Simulation summary

With DFT-r2SCAN, we obtain for trigonal AcPdSbH in P3m1 a reflectance (450 nm) of 35 %, a reflectance (550 nm) of 24 %, a reflectance (633 nm) of 17 % and a reflectance (650 nm) of 22 %.
Calculations on tetragonal CoAu5 in P4/mmm with DFT-r2SCAN yield a log moment slope with log volume of 0.51 and a hydrostatic bulk modulus of 151 GPa.
With DFT-r2SCAN, we obtain for rhombohedral Ba2Pd6AgB in R-3m a plasma frequency of 2.65 eV, a rms Fermi velocity of 5.08 ×10⁵ m/s, a resistivity times mean free path of 37.5 ×10⁻¹⁶ Ω m², a lowest plasma frequency of 2.52 eV, a highest plasma frequency of 2.72 eV and a resistivity times mean free path along best axis of 37.4 ×10⁻¹⁶ Ω m².
Calculations on tetragonal CaLaIr4Ga4 in P4/mmm with DFT-r2SCAN yield an interband ε2 (0.5 eV) of 26, an interband ε2 (0.75 eV) of 18, an interband ε2 (1 eV) of 20, an interband ε2 (1.25 eV) of 33, an interband ε2 (1.5 eV) of 27 and an interband ε2 (2 eV) of 17.
Calculations on orthorhombic Ca2YZn3 in Cmmm with DFT-r2SCAN yield a bulk modulus of 44 GPa.
With r2SCAN+rVV10 shifted to the HSE06 gap, we obtain for 0D cesium antimony iodide a refractive index at long wavelengths of 2.31, an electronic permittivity of 5.33, a refractive index at 589 nm of 2.57, a birefringence at long wavelengths of 0.018, a birefringence at 589 nm of 0.019 and an onset of direct absorption at 1 per μm of 2.46 eV.
With DFT-r2SCAN, we obtain for CeSi in Pnma a volume of 24 Å³ per atom. In the lab, it shows a volume of 24.42 Å³/atom (diffraction).
Calculations on tetragonal KAcSnBr6 in P4_2nm with r2SCAN+rVV10 yield a volume of 40 Å³ per atom.